With DFT (PBEsol), we obtain for Pt substituting for Al in L12 TiAl3 (Pm-3m) (1 in 24) a D(E) averaged from about 0.4 eV below to about 0.4 eV above EF of 0.501 states/eV per atom.
With DFT (LDA), we obtain for SrTi4O8 (R-3m) a D(E) averaged from about 0.4 eV below to about 0.4 eV above EF of 0.625 states/eV per atom.
Calculations on monoclinic CaSe₂O₅ (C2/c, no. 15) with DFT (PBEsol) yield a mean atomic volume of 16 Å³ per atom. When CaSe2O5 (Pbca) is measured, the volume is 14.98 Å³/atom (diffraction).
With GAM, we obtain for W-site Fe in 2H-WSe₂ (1 of 8 replaced) (remark: doubtful: it includes the strain energy of another functional's geometry) an energy of substitution of 2.0 eV.